Computed values

A15 Mo3Ir
functional: r²SCAN
energy of formation: -0.10 eV per atom

cubic Li5GaF8 [P4_332, no. 212]
functional: r²SCAN
density: 3.11 g/cm³
energy above competing phases: 5 meV/atom
cohesive energy: 4.38 eV/atom

LuMg2Cr3S8 [R-3m]
functional: r²SCAN
net moment: 0.00 μB per atom

pyrite-type RuS2 [Pa-3]
functional: r²SCAN
shear modulus: 132 GPa
Young's modulus: 319 GPa

rhombohedral Cr2Rh2C [R-3m, no. 166]
functional: r²SCAN
shear modulus: 143 GPa
Young's modulus: 357 GPa

rhombohedral Mg3Rh3Ge [R-3m, no. 166]
functional: r²SCAN
mass that the first step gives off as Mg: 5.4 %

(110)-oriented Bi12ZrO20 sillenite surface
functional: r²SCAN
remark: may be polar
surface energy: 0.72 J/m²

LiI [Fm-3m]
functional: derived from the RPA on a second structure type (on r2SCAN's orbitals)
absolute RPA energy difference from the zinc-blende form: 12 meV per atom

ZrSnTe4 [P2/m]
functional: r²SCAN
net moment: 0.00 μB per atom

tetragonal YNbGe [P4/nmm, no. 129]
functional: r²SCAN
density: 6.62 g/cm³
energy above competing phases: -37 meV/atom
cohesive energy: 5.56 eV/atom
states at Fermi level: 0.33 per eV per atom

tetragonal Ba4Zn [I4/mmm, no. 139]
functional: r²SCAN
energy of formation: -0.08 eV per atom

orthorhombic Cs3LiPb4 [Cmcm, no. 63]
functional: r²SCAN
density: 5.95 g/cm³
energy above competing phases: -20 meV/atom
cohesive energy: 2.27 eV/atom

cubic YAl3N4 [P-43m, no. 215]
functional: r²SCAN
energy of formation: -1.41 eV per atom

Ti4TaC4 [C2/m], double counting: fixed, bands: r2scan, kelvin: 600
functional: r2SCAN+DMFT at 600 K with a fixed double counting, paramagnetic
paramagnet's gap by DMFT: 0.0 eV
mass enhancement by DMFT: 1.10
electronic heat capacity coefficient γ by DMFT, per formula unit: 7.0 mJ/(mol K²)
paramagnet's largest lasting local moment along one axis by DMFT: 0.05 μB
largest instantaneous local moment along one axis by DMFT: 1.51 μB

elpasolite K2LiInF6
functional: r²SCAN
energy of formation: -3.03 eV per atom

(111)-oriented cubic Au surface [Fm-3m, no. 225]
functional: r²SCAN
work function: 5.21 eV
observed: work function 5.503 eV (fcc, (111) face, 30 K, laser ARPES)

Cr2Ga [I4/mmm], (105) surface
functional: r²SCAN
surface energy: 1.90 J/m²

chalcopyrite ZnSiAs2
functional: HSE06+D3
energy of formation: -0.24 eV per atom
observed: formation enthalpy -92.9 kJ/mol

tetragonal NaLaTa2O7 [I-4m2, no. 119], pH: 7
functional: a Pourbaix diagram (r2SCAN, with tabulated energies of ions and oxides)
driving force to decompose in water at pH 7 and 1.23 V: 0.10 eV per atom
share of its atoms other than O and H that dissolve or leave as gas at pH 7 and 1.23 V: 33 %
volume of the solids with oxygen that it turns into at pH 7 and 1.23 V, over its own: 0.7

orthorhombic Zn2SiO5 [Imm2, no. 44]
functional: r2SCAN+rVV10
bulk modulus: 103 GPa

claudetite (As2O3) [P2_1/c, no. 14]
functional: r2SCAN+rVV10
density: 4.29 g/cm³
energy above competing phases: -127 meV/atom
cohesive energy: 4.23 eV/atom
observed: density 4.02 g/cm³ (monoclinic (claudetite II)), cohesive energy 4.1007 eV per atom (claudetite, 0 K)

orthorhombic Fe2MnGa [Immm, no. 71]
functional: r²SCAN
remark: the magnetic order is undecided
largest atomic moment: 3.32 μB
magnetisation: 1.92 T
size of the spin polarisation at Fermi level: 41 %
lead of parallel spins over the best other order: 1 meV per magnetic atom

orthorhombic BaZnOS [Cmcm, no. 63]
functional: r2SCANh
calculated band gap: 3.35 eV
observed: band gap 3.9 eV (powder, diffuse reflectance)

monoclinic Ca2RuIrO6 [P2_1/c, no. 14]
functional: HSE
calculated band gap: 0.74 eV

Ti2InN [P63/mmc]
functional: r²SCAN
density: 6.52 g/cm³
energy above competing phases: -52 meV/atom
cohesive energy: 5.35 eV/atom
states at Fermi level: 0.54 per eV per atom
observed: density 6.54 g/cm³ (theoretical density from lattice parameters)

hexagonal NaPt6Ge4 [P-6m2, no. 187], wavelength: 633, thickness: 10
functional: r2SCAN, from the optical spectrum
plasma energy of the free electrons: 3.50 eV

WZ InP
functional: r2SCAN+rVV10
bulk modulus: 70 GPa
observed: InP (zincblende, F-43m): bulk modulus 71.1 GPa (ultrasonic)

(110)-oriented orthorhombic Ni5Al3 surface [Cmmm, no. 65], spin-unpolarized
functional: r²SCAN
surface energy: 2.29 J/m²

(023)-oriented orthorhombic Ho4InSe2 surface [Cmcm, no. 63]
functional: r2SCAN+rVV10
work function: 3.27 eV

Ca2Zn3Pb6 [Cmcm], (010) surface
functional: r²SCAN
surface energy: 0.40 J/m²

tetragonal KLiSe [P4/nmm, no. 129]
functional: r2SCAN+rVV10
energy of formation: -1.42 eV per atom

BN [F-43m]
functional: derived from diffusion Monte Carlo on cohesion (with LDA's fixed nodes) and from the RPA on formation and cohesion (on r2SCAN's orbitals)
shortfall of the RPA's cohesive energy: 0.35 eV per atom